1. YIn3GaN5 (space group R3m, #160), on the lattice of ScIn3GaN5: HSE06 hybrid DFT mean nearest-neighbor separation 2.071 Å, average distance from the Y site to its 4 nearest neighbors 2.174 Å
2. orthorhombic perovskite KNbO3: HSE06 hybrid DFT computed electronic band gap 3.42 eV
3. MgZnSe2 (space group P-4m2), at 6 GPa: HSE06 hybrid DFT atomic volume 22.6 Å³/atom
4. Sn2Mo2CGe3 (space group Pmm2): DFT (PBEsol) atomic volume 20.0 Å³/atom
5. Al3Ge (space group Fm-3m, #225): r2SCAN meta-GGA atomic volume 16.9 Å³/atom
6. GaP: HSE06 hybrid DFT computed electronic band gap 2.28 eV [measured: band gap = 2.3 eV (zinc-blende, indirect)]
7. VCr3W2 (space group Amm2, #38): DFT (PBEsol) ΔEf -0.01 eV per atom
8. inverse perovskite Sc3InN, -2.4% uniaxial strain along [110]: optB88-vdW atomic volume 17.4 Å³/atom [measured: unstrained Sc3InN (Pm-3m): volume = 17.60 Å³/atom (diffraction)]
9. Sc4FeRu3 (space group Im-3m, #229): WC average DOS within approximately ±0.4 eV of the Fermi level 1.008 states/eV per atom, spin polarisation near the Fermi level -39.02 %, largest single-site spin moment (m_max) 1.628 μ_B
10. GaBP2 (space group R3m, #160), +1% biaxial strain in the (0001) plane: PET-OMAD-S+D3(BJ) (machine-learned potential) strain energy per atom 2.294 meV/atom, mean in-plane stress (negative in compression) 2.318 GPa
11. Rb4KAgTe2H2 (space group I4/mmm, #139): DFT (PBEsol) bulk modulus 17 GPa
12. In2Al5P3As4 (space group R3m, #160), -4.5% uniaxial strain along [0001]: GFN1-xTB (tight binding) atomic volume 22.3 Å³/atom
13. Sr4Al6O12Te (space group I-43m): MACE-MPA-0 (machine-learned potential) lowest optical phonon frequency at Γ (imaginary shown as negative) 53.74 cm⁻¹
14. GeSi4C4Sn (space group I-4), +0.75% uniaxial strain along [001]: r2SCAN meta-GGA atomic volume 13.2 Å³/atom
15. LaScAs (space group P4/nmm, #129): DFT-LDA atomic volume 23.3 Å³/atom
16. CdHgMn2Te4 (space group P3m1), on the lattice of CdHgZn2Te4: HSE06 hybrid DFT net magnetization 1.25 μ_B/atom